First-principles data

Formula & Space group & Theory & Remark & Result & measured \\
\hline
yttrium magnesium selenide Y$_6$MgSe$_8$ & Fm$\bar{3}$m & r2SCAN+rVV10 & - & field gradient Vzz (Y) -0.60 ×10²¹ V/m²; field gradient's asymmetry (Y) 0.37; field gradient Vzz (Mg) 0.00 ×10²¹ V/m² & - \\
zirconium iron copper phosphide Zr$_3$Fe$_2$Cu$_2$P$_4$ & P$\bar{3}$m1 & r²SCAN & - & states at the Fermi level per eV per atom of its element (Zr 4d) 0.52; states at the Fermi level per eV per atom of its element (Fe 3d) 0.85; states at the Fermi level per eV per atom of its element (Cu 3d) 0.059; states at the Fermi level per eV per atom of its element (P 3p) 0.066 & - \\
scandium zirconium telluride ScZrTe$_3$ & C2/m & r2SCAN+rVV10 & - & resistivity times mean free path along worst axis 43.2 ×10⁻¹⁶ Ω m² & - \\
NdMo2SbO9 & C2/c & HSE & 4f levels left out & calculated band gap 4.28 eV & - \\
BaPd(PO4)2 & C2/m & r2SCAN shifted to the HSE06 gap & - & refractive index at long wavelengths 2.00; electronic permittivity 3.98; refractive index at 589 nm 2.10; birefringence at long wavelengths 0.112; birefringence at 589 nm 0.147; Abbe number 11 & - \\
SrCaLa2Ru & P4/mmm & r²SCAN & - & electrons per atom (filled shells, La 5d) 2.4; band centre from the Fermi level (filled shells, La 5d) -1.50 eV; electrons per atom (filled shells, La 4f) 0.2; band centre from the Fermi level (filled shells, La 4f) -1.52 eV; electrons per atom (filled shells, Ru 4d) 7.6; band centre from the Fermi level (filled shells, Ru 4d) -2.10 eV & - \\
YAgGa6 & P4/mmm & r²SCAN & - & field gradient Vzz (Y) -0.61 ×10²¹ V/m²; field gradient's asymmetry (Y) 0.00; field gradient Vzz (Ag) 3.48 ×10²¹ V/m²; field gradient's asymmetry (Ag) 0.00 & - \\
yttrium tin nitride Y$_3$SnN & Cmcm & r²SCAN & - & volume 22.7 Å³ per atom & - \\
Ca2AsAt & R-3m & r2SCAN+rVV10 & - & volume 31.6 Å³ per atom & - \\
yttrium silver oxide Y$_2$AgO$_4$ & I4/mmm & r²SCAN & - & volume 13.3 Å³ per atom & - \\
Ca3Ag4Ga2 & C2/m & r²SCAN & - & energy of formation -0.35 eV per atom & - \\
SrIn2NpBr8 & P2/m & r2SCAN+U & - & nearest neighbours (Np–Br) 2.71 Å; nearest neighbours (Sr–Br) 3.04 Å; nearest neighbours (In–Br) 3.05 Å & - \\
intermetallic Ba$_8$PdAu$_3$ & R$\bar{3}$m & r2SCAN+rVV10 & - & net moment 0.10 μB per atom & - \\
intermetallic Sc$_5$Au$_4$In & P4/mmm & r²SCAN & - & interband ε2 (3 eV) 9.2; interband ε2 (5 eV) 8.8 & - \\
niobium vanadium oxide Nb$_3$VO$_8$ & Cm & r2SCAN+U & - & elastic constant (C44) 38.0 GPa; elastic constant (C55) 38.8 GPa; elastic constant (C66) 38.4 GPa; elastic constant (C15) 2.1 GPa; elastic constant (C25) 0.4 GPa; elastic constant (C35) 6.8 GPa & - \\
barium nickel nitride BaNiN & Pnma & r²SCAN & - & plasma frequency 0.44 eV; rms Fermi velocity 1.16 ×10⁵ m/s; resistivity times mean free path 406 ×10⁻¹⁶ Ω m²; lowest plasma frequency 0.40 eV; highest plasma frequency 0.52 eV; resistivity times mean free path along best axis 279 ×10⁻¹⁶ Ω m² & - \\
potassium bismuth fluoride K$_2$BiF$_8$ & C2/m & r²SCAN & - & distance to the next valence band of its spin 0.22 eV; distance to the valence top of the other spin 0.47 eV & - \\
Tl3NpF7 & Cm & r²SCAN & - & volume 20.3 Å³ per atom & - \\
lithium carbodiimide (Li$_2$CN$_2$) & I4/mmm & r²SCAN & - & electrons per atom (filled shells, C 2p) 1.9; band centre from the valence band top (filled shells, C 2p) -4.63 eV; electrons per atom (filled shells, N 2p) 4.2; band centre from the valence band top (filled shells, N 2p) -3.02 eV & - \\
zirconium zinc germanide Zr$_5$ZnGe$_3$ & P6$_3$/mcm & r²SCAN & - & electrons per atom (filled shells, Ge 4p) 3.1; band centre from the Fermi level (filled shells, Ge 4p) -2.66 eV & - \\
C$_{14}$H$_{12}$N$_2$O & P$\bar{1}$ & r2SCAN+rVV10 shifted to the HSE06 gap & - & refractive index at long wavelengths 1.85; electronic permittivity 3.43; refractive index at 589 nm 1.93; birefringence at long wavelengths 0.501; birefringence at 589 nm 0.603; Abbe number 15 & - \\
potassium actinium tin chloride KAcSn$_2$Cl$_8$ & P$\bar{1}$ & r2SCAN+rVV10 & - & mean Bader charge (K) 0.87 e; mean Bader charge (Ac) 2.28 e; mean Bader charge (Sn) 1.34 e; mean Bader charge (Cl) -0.73 e & - \\
A15 V$_3$Sb & - & r²SCAN & - & volume 14.8 Å³ per atom & volume = 15.07 Å³/atom (diffraction) \\
Sc2IrCuAl4 & Amm2 & r²SCAN & - & energy of formation -0.72 eV per atom & - \\